## B2 CoGa [Pm-3m], -0.75% biaxial strain in the (111) plane
r2SCAN+rVV10 results
volume per atom: 11.3 A^3/atom
expt.: unstrained CoGa (Pm-3m): volume 11.92 Å³/atom (diffraction)